Computed values

MACE-MPA-0 (machine-learned potential) predicts that PPdSr in No. 109 (-1% [100] uniaxial strain) (remark: without LO-TO splitting) has a highest optical phonon frequency at Γ of 250 1/cm. r2SCAN gives RuSiY in No. 129 (cell parameters taken from YFeSi) (remark: without LO-TO splitting) a highest optical phonon frequency at Γ of 391 1/cm. BEEF-vdW gives S7Si2Y2 in No. 12 (remark: without LO-TO splitting) a highest optical phonon frequency at Γ of 513 1/cm. PET-OMat-S (machine-learned potential) gives Cu3N in No. 221 ((001)-plane biaxial strain: +2.25%, cell clamped out of plane) (remark: without LO-TO splitting) a highest optical phonon frequency at Γ of 640 1/cm. As measured, Cu3N (cubic anti-ReO3, Pm-3m) has a highest zone-centre phonon of 629.1 cm⁻¹ (film, FTIR reflectivity and transmissivity). PET-OMAD-S (machine-learned potential) predicts that AlAs2Ga3P2 in No. 35 (remark: without LO-TO splitting) has a highest optical phonon frequency at Γ of 408 1/cm. PBEsol predicts that TaInF6 in Fm-3m (remark: without LO-TO splitting) has a highest optical phonon frequency at Γ of 678 1/cm. rVV10 predicts that N9Sb in No. 148 (at 4 GPa) (remark: without LO-TO splitting) has a highest optical phonon frequency at Γ of 2124 1/cm. HSE06 gives CuIn2PtTi2 in No. 187 (remark: without LO-TO splitting) a highest optical phonon frequency at Γ of 224 1/cm. PET-OMAD-S (machine-learned potential) predicts that cinnabar HgTe (-2% isotropic strain within the (11-20) plane) (remark: without LO-TO splitting) has a highest optical phonon frequency at Γ of 171 1/cm. Experimentally, HgTe (zinc blende, F-43m) has a highest zone-centre phonon of 116 cm⁻¹ (film, 1.5 K, resonant Raman scattering). PBEsol predicts that GaNbO4 in No. 12 ((010)-plane biaxial strain: +4.5%, cell clamped out of plane) (remark: without LO-TO splitting) has a highest optical phonon frequency at Γ of 818 1/cm. r2SCAN+D3(BJ)-ATM predicts that AgSSeY in No. 35 (remark: without LO-TO splitting) has a highest optical phonon frequency at Γ of 302 1/cm. r2SCAN gives O6SeSnSr in No. 149 (remark: without LO-TO splitting) a highest optical phonon frequency at Γ of 681 1/cm. HSE06 gives Pd2Pt in No. 164 (+1% isotropic strain within the (0001) plane) (remark: without LO-TO splitting) a highest optical phonon frequency at Γ of 198 1/cm. PBEsol gives chalcopyrite AgInTe2 (remark: without LO-TO splitting) a highest optical phonon frequency at Γ of 165 1/cm. In experiments on it, the highest zone-centre phonon is 168 cm⁻¹ (far-infrared reflectivity). MACE-MPA-0 (machine-learned potential) gives Al3Cu2La in No. 191 (remark: without LO-TO splitting) a highest optical phonon frequency at Γ of 340 1/cm. MACE-MPA-0 (machine-learned potential) gives Cs2I6KMo in No. 225 (remark: without LO-TO splitting) a highest optical phonon frequency at Γ of 178 1/cm. r2SCAN gives AgBi2CuIn2 in No. 22 (remark: without LO-TO splitting) a highest optical phonon frequency at Γ of 135 1/cm. HSE06 predicts that CaCuPtSr in No. 216 (cell parameters taken from SrCaPtAu) (remark: without LO-TO splitting) has a highest optical phonon frequency at Γ of 173 1/cm. r2SCAN gives InLiTe2 in No. 164 (remark: without LO-TO splitting) a highest optical phonon frequency at Γ of 235 1/cm. PBEsol gives As4SiSnZn2 in No. 121 (-1.6% isotropic strain within the (001) plane) (remark: without LO-TO splitting) a highest optical phonon frequency at Γ of 413 1/cm. r2SCAN predicts that BGaP4Y2 in No. 6 (cell parameters taken from GaIn2BP4) (remark: without LO-TO splitting) has a highest optical phonon frequency at Γ of 634 1/cm. MACE-MPA-0 (machine-learned potential) gives Ge4S2SeTe in No. 8 (remark: without LO-TO splitting) a highest optical phonon frequency at Γ of 245 1/cm. HSE06+D3 gives N in No. 136 (remark: without LO-TO splitting) a highest optical phonon frequency at Γ of 2554 1/cm. As measured, N2 (Pa-3) has a highest zone-centre phonon of 2328 cm⁻¹ (Raman). r2SCAN+D3(BJ) predicts that Hf2S4Se2Zr in No. 156 (remark: without LO-TO splitting) has a highest optical phonon frequency at Γ of 336 1/cm.